{"compound": "tetragonal copper beryllium aluminum telluride (CuBe2AlTe4)", "space_group": "I-4", "system": "temperature: 300", "method": "r²SCAN+rVV10", "max. principal κ_L (300 K, BTE, r2SCAN) [W m-1 K-1]": 20.12, "isotopically pure average lattice thermal conductivity at 300 K (r2SCAN, BTE) [W m-1 K-1]": 20.60, "four-phonon scattering fraction for heat-carrying modes at 300 K from the Boltzmann transport equation with r2SCAN [%]": 9.9, "phonon mean free path at 50% cumulative lattice thermal conductivity at 300 K (BTE, r2SCAN) [nm]": 227.2, "r2SCAN-BTE κ_l ∥ a at 300 K [W m-1 K-1]": 20.12, "lattice thermal conductivity along the b axis at 300 K (BTE, r2SCAN) [W m-1 K-1]": 20.12}
{"compound": "2H-WS2", "space_group": "P63/mmc", "system": "temperature: 300", "method": "r²SCAN+D4", "max. principal κ_L (300 K, BTE, r2SCAN) [W m-1 K-1]": 200.84, "isotopically pure average lattice thermal conductivity at 300 K (r2SCAN, BTE) [W m-1 K-1]": 182.90, "four-phonon scattering fraction for heat-carrying modes at 300 K from the Boltzmann transport equation with r2SCAN [%]": 4.4, "phonon mean free path at 50% cumulative lattice thermal conductivity at 300 K (BTE, r2SCAN) [nm]": 367.2, "r2SCAN-BTE κ_l ∥ a at 300 K [W m-1 K-1]": 200.84, "lattice thermal conductivity along the b axis at 300 K (BTE, r2SCAN) [W m-1 K-1]": 200.84, "expt.": "thermal conductivity = 124 W/(m K) (in the basal plane, 295 K)"}